| formula | symmetry | case | functional | result | measured |
|---|---|---|---|---|---|
| CuHfZr | P4/nmm | - | HSE | D(E) averaged from about 0.2 eV below to about 0.2 eV above EF 0.440 states/eV per atom | - |
| RuPdNi2Si2 | P4mm | - | rMS-RPBEl | D(E) averaged from about 0.2 eV below to about 0.2 eV above EF 0.529 states/eV per atom | - |
| CdAgZn | P-6m2 | - | LAK | D(E) averaged from about 0.2 eV below to about 0.2 eV above EF 0.262 states/eV per atom; average electron speed at the Fermi level 11.32 10⁵ m/s | - |
| MgYCo4 | F-43m | - | PBEsol+SOC | D(E) averaged from about 0.2 eV below to about 0.2 eV above EF 1.300 states/eV per atom; maximum atom-resolved spin moment 1.307 μB; largest orbital moment magnitude on any atom 0.098 μB | ordered moment 1 μB (for Co, spontaneous magnetization per Co atom) |
| CMgY3 | Pm-3m | - | HSE | D(E) averaged from about 0.2 eV below to about 0.2 eV above EF 0.909 states/eV per atom | - |
| CN2NbTa2 | Cm | - | revTPSS | D(E) averaged from about 0.2 eV below to about 0.2 eV above EF 0.466 states/eV per atom | - |
| InNiPdTi | F-43m | - | r²SCAN | D(E) averaged from about 0.2 eV below to about 0.2 eV above EF 0.818 states/eV per atom; average electron speed at the Fermi level 3.228 10⁵ m/s | - |
| Se2Te2VZr | P3m1 | - | r2SCAN+rVV10+SOC | D(E) averaged from about 0.2 eV below to about 0.2 eV above EF 0.494 states/eV per atom; maximum atom-resolved spin moment 1.620 μB; largest orbital moment magnitude on any atom 0.051 μB | - |
| AgAuPdZr | Pmmm | with the lattice vectors of ZrRhPdAu | r²SCAN | D(E) averaged from about 0.2 eV below to about 0.2 eV above EF 1.275 states/eV per atom; average electron speed at the Fermi level 2.417 10⁵ m/s | - |
| RuTa2W | Fm-3m | - | r2SCAN+SOC | D(E) averaged from about 0.2 eV below to about 0.2 eV above EF 0.319 states/eV per atom | - |
| Ni4RhW | F-43m | - | r2SCAN+rVV10 | D(E) averaged from about 0.2 eV below to about 0.2 eV above EF 0.997 states/eV per atom | - |
| GeTi | P4/mmm | - | OFR2 | D(E) averaged from about 0.2 eV below to about 0.2 eV above EF 0.726 states/eV per atom | - |
| Hg3Se2SnTe2 | Fmm2 | - | GGA-PBEsol | D(E) averaged from about 0.2 eV below to about 0.2 eV above EF 0.378 states/eV per atom | - |
| ScNbV2P2 | I4mm | - | r2SCAN+SOC | D(E) averaged from about 0.2 eV below to about 0.2 eV above EF 0.557 states/eV per atom | - |
| Mn2N | P6_3/mmc | at 2 GPa | r²SCAN | D(E) averaged from about 0.2 eV below to about 0.2 eV above EF 0.818 states/eV per atom | - |
| Cd2CuGaO4 | I-42m | - | r²SCAN | D(E) averaged from about 0.2 eV below to about 0.2 eV above EF 0.297 states/eV per atom; spin polarization near EF -86.02 %; maximum atom-resolved spin moment 0.141 μB | - |